First-principles data

AlIn2 (Fddd), (010)-oriented surface, 9.7 Å film by N12 (remark: doubtful) -> N(E) within ~0.2 eV of E_F 0.411 states/eV per atom
Al2InAsSb2 (Imm2) by PET-OMat-S (machine-learned potential) -> wavenumber of the lowest-lying optical phonon at the Brillouin zone centre (negative if imaginary) 57.41 cm⁻¹
HgCuF5 (C2/m), Cd_Cu, 1 in 4 by PBEsol (remark: doubtful: the moment doesn't fit the electron count, so bands are partly filled on this k-mesh) -> N(E) within ~0.4 eV of E_F 0.205 states/eV per atom, spin polarisation in the vicinity of the Fermi level 2.49 %, net spin magnetisation per cell 1.793 μ_B, largest on-site spin moment 0.814 μ_B
Sc2Ag2SnS6 (C2/m) by r2SCAN -> formation energy -1.18 eV per atom
YBa2S3 (P-3m1), (10-10)-oriented surface, 14.4 Å film by LDA -> N(E) within ~0.2 eV of E_F 0.296 states/eV per atom
V5S4 (I4/m) by r2SCAN -> a-axis lattice constant 8.930 Å, unit cell dimension c 3.168 Å; vs experiment: a = 8.988, c = 3.224 Å (diffraction)
AgBaSbSe3 (P2_1/m), (110)-oriented surface, 11.3 Å film by HISS+SOC -> calculated bandgap energy 1.79 eV
SnInAg2Au8 (C2/m) by r2SCAN -> N(E) within ~0.4 eV of E_F 0.271 states/eV per atom, ΔH_mix relative to Au4AgIn (C2/m) and Au4AgSn (C2/m) 0.569 meV per atom
YHBrI, neutral V_Y in a sheet, 36-atom cell by PBEsol (remark: doubtful: differences from other cells or methods may come from unequal k-meshes, smearings or other settings) -> largest on-site spin moment 0.379 μ_B
CaSr5SSe3Te2 (Cm) by HSE06 -> formation energy -2.11 eV per atom
CaTl2PbBr6 (R3) by PBEsol -> mean atomic volume 35.7 Å3/atom
GaIn7P7As (Pm), neutral V_In (site 6 of 7), 32-atom cell, from the pure elements by HSE06 (remark: doubtful: it includes the strain energy of another functional's geometry) -> defect formation energy 5.29 eV
MnKF4 (P2_1/c), (010)-oriented surface, 11.5 Å film by r²SCAN+rVV10 -> net magnetic moment μ 0.67 μ_B/atom
Ti6CoGa2 (P-62m), Mn substituting for Ti (14-fold site), 5.56% Mn by r2SCAN -> N(E) within ~0.4 eV of E_F 0.996 states/eV per atom, net spin magnetisation per cell 0.088 μ_B, largest on-site spin moment 3.638 μ_B, spin polarisation in the vicinity of the Fermi level 3.95 %
gamma-AlTi, Sn_Ti, 1 in 16 by HSE12+SOC -> N(E) within ~0.4 eV of E_F 0.471 states/eV per atom
CdKCs2F6 (C2/m) by HSE03 -> N(E) within ~0.4 eV of E_F 0.531 states/eV per atom